| crystal | symmetry | case | functional | computed energy band gap [eV] | expt. |
|---|---|---|---|---|---|
| ordered InP0.75As0.25 | Amm2, #38 | +4.5% [100]/[001] shear strain | r²SCAN0 | 1.61 | - |
| SnGeSi | Pmm2, #25 | under uniaxial strain of +1.5% in the [001] direction, other dimensions fixed | SCAN | 0.00 | - |
| Cd2HgSTe2 | Imm2 | -1.6% uniaxial strain along [001] | DFT-HSE06 | 0.71 | - |
| MnP-type WP | Pnma | +0.5% uniaxial strain along [100] | DFT-r2SCAN | 0.00 | unstrained WP (Pnma): band gap 0 eV (a metal, no gap) |
| gallium(III) nitride (GaN) | Fmm2, #42 | - | GLLB-SC | 1.98 | GaN (wurtzite, P63mc): band gap 3.5 eV |
| Sr2ScTe3F | I4mm, #107 | at 3 GPa | DFT-HSE06 | 1.47 | - |
| rhombohedral bismuth | R-3m, #166 | uniaxially strained by +3% along [1-100] | PW91 | 0.00 | unstrained Bi (R-3m): smallest direct gap 0.01 eV (0 K, L-point gap of a semimetal, indirect band overlap) |
| CoPdSi2 | P2_1, #4 | uniaxially strained by +2.4% along [100] | DFT (LDA) | 0.00 | - |
| ilmenite-type MnGeO3 | R-3 | -2.4% uniaxial strain along [0001] | DFT-PBEsol | 0.97 | - |
| InGe2NbO6 | P4/mmm, #123 | - | HSE06@PBE | 2.16 | - |
| rutile stannic oxide | - | - | HSE06@PBE | 2.72 | band gap 3.54 eV |
| zinc-blende ZnS | F-43m | - | DFT-PBEsol | 2.08 | band gap 3.67 eV (zinc-blende, 298 K, direct, optical absorption) |